LiNbO3-type FeScO3 (R3c): theory against experiment

Néel temperature. Measurements give 545 K. Calculations give 632 K with r2SCAN linear response, Monte Carlo and 630 K with r2SCAN.

Lattice constant c. Measurements give 13.936 Å (powder). Calculations give 14.06 Å with PBE.

Lattice constant a. Measurements give 5.197 Å (powder). Calculations give 5.222 Å with PBE.